Q: What does HSEsol give for Cu2CdHfTe4 (P-42m)?
A: The mean atomic volume is 30.4 A^3/atom.

Q: What does r2SCAN meta-GGA give for PrPt3Hg5 (Amm2)?
A: The formation energy per atom is -0.31 eV/atom.

Q: What does r2SCAN+U give for Ni5F12 (P312)?
A: The density ρ is 4.72 g/cm3 and the energy above the convex hull of competing phases is 31 meV/atom.

Task: estimate the r2SCAN meta-GGA result for BePdF6 (C2).
Answer: formation energy per atom -2.12 eV/atom

Q: What does r2SCAN+rVV10 give for Li3La3As4 (I-43d)?
A: The density ρ is 5.71 g/cm3 and the E_coh is 4.16 eV/atom.

Q: What does r2SCAN meta-GGA give for HfRuGe (Pnma) (NM calculation)?
A: The mean atomic volume is 16.4 A^3/atom.

Q: What does r2SCAN meta-GGA give for CaTi2O4 (I4_122) (remark: the magnetic order is undecided)?
A: The maximum local magnetic moment is 0.59 μB and the saturation magnetization is 0.00 T.

Task: estimate the PET-MAD corrected by r2SCAN result for Ba2Mg17 (R-3m).
Answer: melting enthalpy normalized to the cold crystal's volume 0.77 kJ/cm³

Q: What does r2SCAN meta-GGA give for Ac2C2Te (C2/m)?
A: The total magnetic moment per atom is 0.00 μB per atom.

Task: estimate the HSE06 hybrid DFT result for hexagonal CsNiF3 (P63/mmc).
Answer: theoretical minimum direct band gap 6.19 eV

Task: estimate the r2SCAN+U result for TlMnF4 (C2/c).
Answer: mean atomic volume 15.1 A^3/atom

Q: What does HSE06 hybrid DFT give for KAgPdO2 (Cmcm)?
A: The theoretical minimum direct band gap is 2.97 eV, the density ρ is 5.78 g/cm3 and the energy above the convex hull of competing phases is -18 meV/atom.

Task: estimate the DFT (PBEsol) result for Rb2SmScTe4 (R-3m).
Answer: density ρ 5.18 g/cm3

Task: estimate the DFT (PBE) result for Be2NiSiS4 (Pmn2_1).
Answer: formation energy per atom -0.63 eV/atom

Task: estimate the HSE06 hybrid DFT result for Ge (germanium) (P4_32_12).
Answer: theoretical E_gap 0.94 eV

Q: What does r2SCAN+rVV10 give for RbRu3O6 (P-1)?
A: The density ρ is 5.38 g/cm3, the energy above the convex hull of competing phases is 40 meV/atom and the E_coh is 5.06 eV/atom.

Task: estimate the r2SCAN+U result for Mn2WO6 (P312).
Answer: theoretical E_gap 1.38 eV

Q: What does r2SCAN meta-GGA give for SiO2 (silica) (I-42d)?
A: The formation energy per atom is -3.02 eV/atom.
Experimentally, SiO2 (alpha quartz, P3121) has a formation enthalpy of -910.94 kJ/mol.

Task: estimate the r2SCAN meta-GGA result for Mn4SbAs3 (P-6m2).
Answer: formation energy per atom -0.37 eV/atom

Task: estimate the r2SCAN+D3 result for Ca(OH)2 (slaked lime) (Pca2_1).
Answer: density ρ 2.64 g/cm3
When Ca(OH)2 (P-3m1) is measured, the density is 2.3 g/cm³ (298 K).

Task: estimate the DFT (PBE) result for monoclinic gallium telluride.
Answer: mean atomic volume 34.6 A^3/atom
In the lab, it shows a volume of 29.94 Å³/atom (diffraction).

Task: estimate the r2SCAN meta-GGA result for Sr3Cr2Re2O12 (P-4m2).
Answer: maximum local magnetic moment 2.14 μB, saturation magnetization 0.20 T, magnitude of the spin polarisation of the Fermi-level density of states 100 % and energetic preference for ferromagnetism over the lowest-lying alternative ordering 32 meV per magnetic atom

Task: estimate the r2SCAN+rVV10 result for MnC3S (Pmm2).
Answer: maximum local magnetic moment 3.88 μB, saturation magnetization 0.00 T, magnitude of the spin polarisation of the Fermi-level density of states 0.0 % and energetic preference for ferromagnetism over the lowest-lying alternative ordering -582 meV per magnetic atom

Task: estimate the PBEsol+DMFT at 600 K result for Cs2Co2Te2Cl (I4/mmm) (double counting: following, kelvin: 600).
Answer: relative DMFT spectral weight of the magnetic ions at the poorer gap edge (taken as 0 for no gap or a gap set by a wide band) 0.0 %

Q: What does HSEsol give for defect chalcopyrite HgAl2Te4?
A: The theoretical minimum direct band gap is 1.95 eV, the theoretical band-gap energy (incl. SOC) is 1.63 eV, the density ρ is 5.75 g/cm3 and the energy above the convex hull of competing phases is -29 meV/atom.
When HgAl2Te4 (I-4) is measured, the density is 5.81 g/cm³ (defect chalcopyrite, structure assignment marked uncertain).

Q: What does r2SCAN meta-GGA give for BaAu (Fm-3m)?
A: The total magnetic moment per atom is 0.00 μB per atom.

Task: estimate the r2SCAN meta-GGA result for Cs2BeP2 (Cmc2_1).
Answer: formation energy per atom -0.53 eV/atom

Q: What does r2SCAN meta-GGA give for Cu2S (copper(I) sulfide) (P4_32_12)?
A: The density ρ is 6.05 g/cm3, the energy above the convex hull of competing phases is 25 meV/atom and the E_coh is 3.78 eV/atom.
Experimentally, it has a density of 5.93 g/cm³ (tetragonal, quenched high-pressure form, specific gravity). Experimentally, Cu2S (phase not stated) has a cohesive energy of 3.55 eV per atom (heats of formation).

Task: estimate the r2SCAN meta-GGA result for Ir2CuBe3 (P-3m1) (no spin).
Answer: mean atomic volume 10.4 A^3/atom

Task: estimate the r2SCAN meta-GGA result for Cs3YF6 (R-3).
Answer: electronic part of the relative permittivity at the r²SCAN level 2.14

Task: estimate the PBE0 result for magnesite (magnesium carbonate) (R-3c).
Answer: theoretical minimum direct band gap 8.55 eV, density ρ 3.00 g/cm3 and energy above the convex hull of competing phases -126 meV/atom
In experiments on it, the density is 3.037 g/cm³ (298 K).

Q: What does HSE06 hybrid DFT give for Ac3SbSe3 (C2)?
A: The theoretical E_gap is 1.12 eV.